Simulation summary

GGA-PBE predicts that TiTaN₂ (I4₁/amd) has a density of states N(E) averaged over approximately EF ± 0.2 eV of 0.440 states/eV per atom, a GH of 163.0 GPa, a VRH-averaged elastic modulus E of 415.1 GPa, an energy relative to the R-3m phase of -10.31 meV per atom, a Poisson's ratio νH in the Hill approximation of 0.273 and a polycrystalline longitudinal elastic wave velocity vl of 7.073 km/s.
PW91 gives AuInTe₂ (R3m) a density of states N(E) averaged over approximately EF ± 0.2 eV of 0.240 states/eV per atom and a Fermi velocity averaged over the Fermi surface of 3.980 10⁵ m/s.
GGA-PBE predicts that Nb₅P₆ (P6₃/mcm) has a volume per atom of 17.0 Å3/atom.
PBE+D3(BJ) gives ordered InSe₀.₇₅S₀.₂₅ (P3m1) a c13 of 13.83 GPa, a c33 of 37.25 GPa and a c44 of 11.27 GPa.
GGA-PBE predicts that CoCuIn (P3m1) has a density of 8.931 g/cm^3, a mean nearest-neighbour distance of 2.589 Å, a unit-cell edge length a of 4.274 Å, a cell length c of 2.789 Å and an average Co-site bond length (14 nearest neighbors) of 2.861 Å.
MACE-MPA-0+D3(BJ) (machine-learned potential) gives ordered Bi₂S₁.₅Te₁.₅ (P2/m) a lowest zone-centre optic mode frequency (negative when imaginary) of 33.58 cm-1.
DFT-LDA predicts that ordered InTe₀.₅S₀.₅ (P2₁/m) (remark: doubtful: it includes the strain energy of another functional's geometry) has a ΔE vs. Fmmm order of -15.26 meV per atom.
In the lab, HfSiO4 (I41/amd) shows a volume of 10.73 Å³/atom (diffraction). WC predicts that HfSiO4 (I41/amd) has a volume per atom of 10.7 Å3/atom.
PET-OMat-S (machine-learned potential) predicts that rutile tin dioxide (biaxially strained by -3% in the (001) plane) has a lowest zone-centre optic mode frequency (negative when imaginary) of 58.18 cm-1.
GGA-PBE gives ScInGa2S6 (P-3m1) a hole effective mass (harmonic mean over directions) of 0.391 m₀.
GGA-PBEsol predicts that Nb₃WO₈ (P2/m) (uniaxial [010] strain of -3%, laterally clamped) has a density of states N(E) averaged over approximately EF ± 0.4 eV of 0.396 states/eV per atom and a uniaxial tensile stress (negative in compression) of -13.35 GPa.
MACE-MPA-0 (machine-learned potential) predicts that AgIn (P-6m2) (biaxially strained by -1% in the (11-20) plane) has a strain energy of 0.824 meV per atom and an average in-plane normal stress (+ tensile, − compressive) of -0.619 GPa.
GGA-PBEsol gives Pb₂GaVO₆ (P4/mmm) (pressurized to 12 GPa) a calculated bandgap of 0.00 eV.
GGA-PBE gives CoZn₅O₆ (P3m1) (biaxially strained by +1% in the (0001) plane) (remark: doubtful) a density of states N(E) averaged over approximately EF ± 0.4 eV of 0.106 states/eV per atom and a spin polarization near EF of -80.37 %.
GGA-PBEsol gives ordered Ga₀.₅Al₀.₅P (P3m1) a lowest zone-centre optic mode frequency (negative when imaginary) of 86.83 cm-1.
GGA-PBE gives ordered Ge₀.₅Si₀.₅O₂ (Cmmm) (pressurized to 2 GPa) a lowest zone-centre optic mode frequency (negative when imaginary) of 182.2 cm-1, a mean high-frequency relative permittivity of 3.915 and a polarization-averaged long-wavelength refractive index of 1.979.
When MnTe (P63/mmc) is measured, the volume is 24.89 Å³/atom (diffraction). GGA-PBE gives manganese telluride (Fm-3m) (remark: not the ground state) a volume per atom of 23.3 Å3/atom.
r²SCAN predicts that B3 beryllium telluride has a me* of 0.36 m₀.
PET-OMat-S (machine-learned potential) predicts that IrPd₇Ge₂Si₆ (Pm) has a GH of 54.83 GPa and a VRH-averaged elastic modulus E of 145.9 GPa.
GGA-PBE gives GaAlAsSb (Pmm2) a GH of 33.30 GPa and a VRH-averaged elastic modulus E of 82.84 GPa.
GGA-PBEsol predicts that HfGe₄SiN₈ (R3m) has a density of 7.041 g/cm^3, a mean nearest-neighbour distance of 1.931 Å, a unit-cell edge length a of 5.894 Å, a cell length c of 14.32 Å and an average Hf-site bond length (4 nearest neighbors) of 2.002 Å.
r²SCAN gives CdSn5S6 (Pm) (+1.5% biaxial strain in the (010) plane, other dimensions held) a hole effective mass (harmonic mean over directions) of 0.409 m₀.
r²SCAN predicts that Ag₂YInTe₄ (I-4) has an enthalpy of formation of -0.63 eV per atom.
LDA+SOC predicts that Ca3AsP (Pm-3m) has a volume per atom of 29.7 Å3/atom.